LDA predicts that InGa3N3Sb (P3m1) (-0.8% biaxial strain in the (0001) plane) has a volume per atom of 14.9 Å3/atom.
LDA gives YNbO4 (P-4m2) (at 12 GPa) a computed minimum direct band gap of 2.110 eV. As measured, YNbO4 (C2/c) at ambient pressure has a band gap of 4.4 eV (transmittance).
PBE+U predicts that calcite-type FeBO3 (R-3c) (remark: not the ground state) has a highest spin magnetic moment among all atomic sites of 4.282 μ_B. In the lab, it shows an ordered moment of 4.7 μB (for Fe, at 77 K).
PBE predicts that TiOF2 (P4/mmm) (at 4.5 GPa) (remark: doubtful) has a directional harmonic mean hole mass ⟨1/m_h*⟩⁻¹ of 0.739 m_e.
rev-vdW-DF2 gives Cs3RbLi2In2I12 (R3m) (remark: doubtful: it includes the strain energy of another functional's geometry) a formation energy of -1.36 eV per atom.
PBE gives GeSi2O6 (C222) (at 6 GPa) an effective mass of electrons of 0.56 m_e.
PBE gives LuNi2Si2 (I4/mmm) (on the lattice of HfNi2Si2) an average nearest-neighbour interatomic distance of 2.387 Å and an average Lu-site bond length (16 nearest neighbors) of 2.981 Å.
PBE gives Li3TlTe3 (Pm-3m) (-0.5% biaxial strain in the (111) plane) a density of states N(E) averaged over approximately E_F ± 0.2 eV of 0.433 states/eV per atom, a total energy per atom referenced to zero strain of 0.121 meV/atom and an average in-plane stress (σ_xx + σ_yy)/2 (tensile > 0) of -0.133 GPa.
PET-OMat-S (machine-learned potential) predicts that WMo (Cmmm) (+1% biaxial strain in the (010) plane) has a total energy per atom referenced to zero strain of 4.498 meV/atom and an average in-plane stress (σ_xx + σ_yy)/2 (tensile > 0) of 4.413 GPa.
r²SCAN predicts that YScGaN3 (Pm) (on the lattice of YScAlN3) has an effective mass of electrons of 0.39 m_e.
PBEsol predicts that Ga3P2As (Imm2) has a volume per atom of 20.9 Å3/atom.
HSE06@PBE gives Al2PAs (R3m) (+0.5% uniaxial strain along [0001]) a computed minimum direct band gap of 2.995 eV.